First-principles data

crystal, symmetry, theory, remark, volume [Å³ per atom], observed
diamond cubic Si, Fd-3m, SevenNet-l3i5 (machine-learned potential), -, 20, volume 20.02 Å³/atom (diffraction)
Si4Ge3C, P-43m, optB88-vdW, -, 19, -
Rb₄MoSe₂S₂, Cmm2, PET-OMat-S (machine-learned potential), -, 36, -
vacancy-ordered double perovskite Cs₂SnCl₆, -, MACE-MPA-0 (machine-learned potential), -, 35, volume 30.97 Å³/atom (diffraction)
ZrTa, Cmmm, r²SCAN+D3(BJ)-ATM+SOC, -, 20, -
LaLu₃O₄Cl₄, I4mm, SevenNet-l3i5 (machine-learned potential), doubtful: it relaxed to a cell whose proportions differ from the given one's by over 8%, 18, -
W, Im-3m, EAM (force field), -, 16, "volume 15.85 Å³/atom (298 K, diffraction)"
In2GaAlN4, Pm, DFT-PBE, -, 13, -